{"compound": "scandium oxyiodide", "space_group": "C2/m, monoclinic", "method": "r²SCAN+rVV10", "theoretical density [g/cm^3]": 4.67, "energy relative to competing phases [meV per atom]": -25, "cohesive energy E_c [eV/atom]": 5.68}
{"compound": "BaCaCd2Sn2P4", "space_group": "R3m", "method": "DFT-r2SCAN", "bulk modulus B [GPa]": 51}
{"compound": "RbAsCl6", "space_group": "F-43m, cubic", "method": "r²SCAN+rVV10", "total magnetic moment per atom [Bohr magnetons per atom]": 0.00}
{"compound": "TlBi", "space_group": "P4/mmm", "method": "r²SCAN+rVV10", "shear elastic modulus [GPa]": 15, "Young's modulus E [GPa]": 39}
{"compound": "YThBi3Te", "space_group": "P4/nmm, tetragonal", "system": "spin-unpolarized", "method": "r²SCAN+rVV10", "theoretical density [g/cm^3]": 9.69, "cohesive energy E_c [eV/atom]": 4.41, "DOS(E_F) [per eV per atom]": 0.228}
{"compound": "KNaAl2Sb8", "space_group": "P21/m, monoclinic", "method": "r²SCAN+rVV10", "theoretical density [g/cm^3]": 4.77, "energy relative to competing phases [meV per atom]": 9, "cohesive energy E_c [eV/atom]": 2.92}
{"compound": "BaSrFeWO6", "space_group": "C2, monoclinic", "method": "r²SCAN+U", "total magnetic moment per atom [Bohr magnetons per atom]": 0.00}
{"compound": "LiAl2PS2", "space_group": "I-4m2, tetragonal", "system": "start: r²SCAN", "method": "G0W0 from r²SCAN", "lowest direct QP gap from one-shot GW starting from r2SCAN [eV]": 4.02, "E_g,dir − E_g (G0W0 on r2SCAN) [eV]": 0.13}
{"compound": "CdTe2", "space_group": "Pbca, orthorhombic", "system": "temperature: 600, bands: hse06, carriers: holes, doping: 19", "method": "strained cells' levels (r²SCAN, without spin-orbit coupling)", "hole deformation potential [eV]": 2.4}
{"compound": "Co2CdIn5 (100) surface", "space_group": "Cccm, orthorhombic", "method": "DFT-r2SCAN", "surface energy per unit area [J m⁻²]": 0.78}
{"compound": "ErMgHg2", "space_group": "Fm-3m, cubic", "method": "DFT (LDA)", "theoretical density [g/cm^3]": 11.84, "DOS(E_F) [per eV per atom]": 0.31}
{"compound": "bismuth monoselenide", "space_group": "I4/mmm, tetragonal", "method": "rev-vdW-DF2", "theoretical density [g/cm^3]": 7.88, "DOS(E_F) [per eV per atom]": 0.209, "experimental value": "BiSe (hexagonal, P-3m1): density = 8.4 g/cm³"}
{"compound": "zinc selenite", "space_group": "Pnma, orthorhombic", "method": "r²SCAN+D4", "formation energy per atom [eV/atom]": -1.20, "experimental value": "ZnSeO3 (α): formation enthalpy = -636.8 kJ/mol (298 K, approximate, derived from dissolution enthalpy, acid solution calorimetry)"}
{"compound": "AgCu2PSe4 (230) surface", "space_group": "Pmn21, orthorhombic", "method": "DFT-r2SCAN", "remark": "perhaps lowered by a distortion", "surface energy per unit area [J m⁻²]": 0.24}
{"compound": "Hf2TeO6", "space_group": "P21/c, monoclinic", "method": "r²SCAN, of the electrons alone, at long wavelengths", "n_max − n_min": 0.084, "refractive index": 2.186}
{"compound": "pseudo-scheelite cesium perrhenate", "method": "r²SCAN+rVV10", "atomic volume [A^3/atom]": 19.4}
{"compound": "M'-YTaO4", "space_group": "P2/c", "method": "DFT-r2SCAN", "theoretical density [g/cm^3]": 7.53, "energy relative to competing phases [meV per atom]": -67, "cohesive energy E_c [eV/atom]": 7.47, "experimental value": "YTaO4 (M' monoclinic, P2/c): density = 7.55 g/cm³ (lightly doped phosphor)"}
{"compound": "Sc3C4", "space_group": "I4/m, tetragonal", "method": "DFT-r2SCAN", "total magnetic moment per atom [Bohr magnetons per atom]": 0.00}
{"compound": "RbGdHf2O6", "space_group": "Cmc21, orthorhombic", "method": "DFT-HSE06", "calculated lowest direct bandgap [eV]": 6.04, "bandgap calculated with spin–orbit coupling (SOC) [eV]": 5.81}
{"compound": "Zr7Se12", "space_group": "P-31m, trigonal", "method": "rev-vdW-DF2", "formation energy per atom [eV/atom]": -1.38}
{"compound": "Ba2SiSb4", "space_group": "I-42d, tetragonal", "system": "temperature: 300, bands: hse06, carriers: holes, doping: 19", "method": "r²SCAN's bands fitted to HSE06's (with spin-orbit coupling)", "band gap used in the calculation (HSE06 with spin-orbit coupling) [eV]": 0.52}
{"compound": "NaPbPt6O8 (100) surface", "space_group": "Pm-3, cubic", "method": "DFT-PBEsol", "surface energy per unit area [J m⁻²]": 1.08}
{"compound": "Lu6SeS4", "space_group": "C2/m, monoclinic", "method": "DFT-r2SCAN", "atomic volume [A^3/atom]": 21.0}
{"compound": "Nb3W (012) surface", "space_group": "Pmma, orthorhombic", "method": "DFT-r2SCAN", "surface energy per unit area [J m⁻²]": 2.84}
{"compound": "CsMgInS3", "space_group": "Cmcm, orthorhombic", "method": "vdW-DF3-opt2", "total magnetic moment per atom [Bohr magnetons per atom]": 0.00}
{"compound": "ZnReO3", "space_group": "R32, rhombohedral", "method": "DFT-r2SCAN", "bulk modulus B [GPa]": 205}
{"compound": "YRe2AlC (110) surface", "space_group": "Cmcm, orthorhombic", "method": "DFT-r2SCAN", "workfunction [eV]": 3.53}
{"compound": "inverse spinel nickel gallate", "space_group": "Imma, orthorhombic", "system": "temperature: 300", "method": "r²SCAN+U+rVV10", "remark": "without scattering by spins", "maximum directional κ_L at 300 K from the r2SCAN+U phonon Boltzmann transport equation [W m⁻¹ K⁻¹]": 38.97, "orientation-averaged κ_ph at 300 K with all elements monoisotopic (Boltzmann transport, r2SCAN with a Hubbard U correction) [W m⁻¹ K⁻¹]": 39.15, "lattice thermal conductivity along the a axis at 300 K from the Boltzmann transport equation with r2SCAN+U [W m⁻¹ K⁻¹]": 38.46, "b-axis κ_L at 300 K from the phonon BTE with r2SCAN+U [W m⁻¹ K⁻¹]": 37.99, "κ_ph ∥ c (300 K, BTE, r2SCAN with Hubbard U) [W m⁻¹ K⁻¹]": 38.97, "experimental value": "NiGa2O4 (alloy, Fd-3m): thermal conductivity = 9 W/(m K) (film, 50 nm, 295 K, time-domain thermoreflectance)"}
{"compound": "Nb5V4O12", "space_group": "Pmn21, orthorhombic", "method": "r²SCAN+U", "theoretical density [g/cm^3]": 6.01, "energy relative to competing phases [meV per atom]": 40}
{"compound": "Li3Al2(AsO4)3", "space_group": "Ia-3d, cubic", "method": "DFT-HSE06", "calculated lowest direct bandgap [eV]": 5.66, "bandgap calculated with spin–orbit coupling (SOC) [eV]": 5.66, "theoretical density [g/cm^3]": 4.04, "energy relative to competing phases [meV per atom]": 41}
{"compound": "LiZr2RhIrCuSn2", "space_group": "P3m1, trigonal", "method": "r²SCAN+rVV10", "bulk modulus B [GPa]": 134}
{"compound": "delafossite AgTaN2", "space_group": "R-3m", "method": "HSE06, of the electrons alone, at long wavelengths", "n_max − n_min": 0.375, "refractive index": 3.113}